[PBE0@PBE] β-trisilicon tetranitride, (0001) surface plane, film thickness 4.4 Å: EA = 3.79 eV [experiment: Si3N4 (amorphous): electron affinity 2.1 eV]
[DFT-PBEsol] GaAl₃PSb₃ (space group Cm), (0 1 0) surface plane, film thickness 6.3 Å: surface formation energy = 0.66 J/m2
[DFT (LDA)] ordered NiGe₀.₅Si₀.₅ (space group Pmn2₁), (0 1 0) surface plane, film thickness 10.8 Å: mean density of states in a window of roughly ±0.2 eV centred on EF = 0.459 states/eV per atom
[WC] BaCa (space group Pm-3m): formation enthalpy = 0.02 eV/atom
[DFT-PBEsol] 4H hexagonal metallic silver, neutral lattice vacancy (Va_Ag) (site 2 of 2), cell size N_atoms = 36 (remark: doubtful): mean density of states in a window of roughly ±0.4 eV centred on EF = 0.292 states/eV per atom
[DFT-PBE] A15 Ta3Au (space group Pm-3n): bulk modulus K = 203 GPa
[optB88-vdW] Nb₂TaCN₂ (space group I4mm), substitutional sulfur impurity at the nitrogen site (S_N) (next to 2 Nb and 4 Ta), 1 out of 10 (remark: doubtful: it includes the strain energy of another functional's geometry): substitution energy E_sub = 1.91 eV
[PET-OMat-S (machine-learned potential)] V2CrTa3C6 (space group P-6): formation enthalpy = -0.03 eV/atom
[PET-OMAD-S (machine-learned potential)] Ga₃AlAs₂PSb (space group Pm): volume per atom = 23.4 Å^3/atom
[DFT-PBE] TaSiC2 (space group P3m1), N substituting for C (site 5 of 6), 1 in 18 (remark: doubtful: it includes the strain energy of another functional's geometry): substitution energy E_sub = -1.76 eV
[optB88-vdW] Hf₂ZrCN₂ (space group P-3m1), (10-10) surface plane, film thickness 8.4 Å (remark: doubtful: it includes the strain energy of another functional's geometry): surface formation energy = 3.06 J/m2
[MACE-MPA-0 (machine-learned potential)] CuP₂ (copper diphosphide) (space group P2₁/c), (0 0 1) surface plane, film thickness 10.5 Å: surface formation energy = 0.88 J/m2
[DFT-PBE] CaCl2 (space group Fm-3m), (111) surface, 7.6 Å film (remark: doubtful: it includes the strain energy of another functional's geometry): surface formation energy = 0.13 J/m2
[DFT-PBE] Sb₂SeTe₂ (space group P1): calculated largest spacing between adjacent energy levels near the Fermi level = 0.241 eV, calculated gap between the highest occupied and lowest unoccupied levels = 0.241 eV [experiment: Sb2SeTe2 (alloy, R-3m): band gap 0.38 eV (4.2 K, infrared transmission)]
[DFT-PBE] Ta₂VC₃ (space group P-3m1), (10-10) surface plane, film thickness 8.1 Å: work function φ = 4.17 eV
[DFT-PBEsol] TiNbRu₂, film, in (110) orientation,, thickness ≈ 9 Å, Ir substituted for the outermost Ru: average nearest-neighbor distance = 2.614 angstrom, geometric thickness (center to center of the outermost atoms) = 6.780 angstrom, nearest-neighbor distance between a substituted site and the rest of the film = 2.543 angstrom